First-principles data

With HSE06, we obtain for vacancy-ordered double perovskite Cs₂TeBr₆ a calculated E_g^dir of 2.77 eV.

With r2SCAN, we obtain for Ca₅Sb₃F [P6₃/mcm] a calculated E_g^dir of 0.36 eV.

Calculations on TlSbO3 [P-31m] with HSE06 yield a calculated E_g^dir of 3.72 eV.

Calculations on Sr2AlVO6 [Fm-3m] with r2SCAN+rVV10 yield a calculated E_g^dir of 1.63 eV.

With HSE06+D3, we obtain for CsKMgC₂O₆ [R-3m] a calculated E_g^dir of 5.91 eV, a crystallographic density D_x of 3.56 g/cm³ and an energy relative to the most stable decomposition products of 22 meV atom⁻¹.

Calculations on Cd₂HgBr₄Cl₂ [R-3m] with HSE06 yield a calculated E_g^dir of 3.15 eV.

With r2SCAN, we obtain for Al₂MgS₄ [P2₁/m] a calculated E_g^dir of 2.99 eV. When Al2MgS4 (Pnma) is measured, the band gap is 4.14 eV (single crystal, 300 K, optical energy gap).

With HSE06, we obtain for Sc6WO12 [R-3] a calculated E_g^dir of 4.92 eV, a crystallographic density D_x of 5.00 g/cm³ and an energy relative to the most stable decomposition products of 4 meV atom⁻¹.

Calculations on CuSr₂O₂Cl [R-3m] with r2SCAN+rVV10 yield a calculated E_g^dir of 2.88 eV.

With HSE06, we obtain for BeCsBN₂ [P1] a calculated E_g^dir of 2.75 eV.

With HSE06, we obtain for Mg₂KCsCl₆ [P-6m2] a calculated E_g^dir of 6.53 eV.

With r2SCAN, we obtain for hexagonal ZnS a calculated E_g^dir of 2.78 eV. Experiment gives it a band gap of 3.91 eV (2H, 2 K, gap at Gamma).